Calculated properties

ordered Ta0.5Nb0.5Sb [Imm2, #44] by SevenNet-l3i5+D3(BJ) (machine-learned potential) (remark: doubtful: it relaxed to a cell whose proportions differ from the given one's by over 8%) => formation energy -0.1 eV atom⁻¹
NaPb3 [Pm-3m] by PBEsol => volume 29 Å^3/atom [expt.: volume 29.13 Å³/atom (diffraction)]
Pt2OTe, ultrathin sheet by LDA => mean distance to the closest neighbouring atom 2.342 Å, vertical height h between the lowest and highest atoms 3.937 Å, unit cell dimension a 3.468 Å, mean distance d_avg of the 3 nearest atoms from the O site 2.098 Å
NiCoRuSi6 [I4mm, #107], at p = 1.5 GPa by PBEsol => N(E) within ~0.2 eV of EF 0.358 states/eV per atom
HfAl2BaO6 [P4/mmm, #123] by PW91 => calculated bandgap 2.0 eV
CrAgCs2Cl6 [P-3m1, #164], under uniaxial strain of -2% in the [11-20] direction by HSE06 => maximum atom-resolved spin moment 3.012 μB
Al3LaC3 [P63/mmc, #194], -1.2% isotropic strain within the (0001) plane by PBEsol => strain perpendicular to the (0001) plane 0.530 %
Mg3Cd3S5Se [P3m1] by SevenNet-l3i5 (machine-learned potential) => C44 14.34 GPa
OsPSb [Pmn21] by PBE => crystal density 10.35 g/cm3, mean distance to the closest neighbouring atom 2.446 Å, unit cell dimension a 3.101 Å, unit-cell parameter b 5.597 Å, cell parameter along the c axis 6.339 Å, mean distance d_avg of the 4 nearest atoms from the Sb site 2.678 Å
OsCa2H6 [Fm-3m, #225] by PBE => bulk modulus 59 GPa
IrRu4 [P-3m1, #164], -1.5% [0001] uniaxial strain, lateral dimensions fixed by PBE => N(E) within ~0.2 eV of EF 0.812 states/eV per atom, strain energy per atom 6.874 meV/atom, uniaxial stress (+ tensile, − compressive) -10.44 GPa
Te [C2/m, #12] by PBE => volume 33 Å^3/atom [expt.: Te (P3121): volume 33.94 Å³/atom (diffraction)]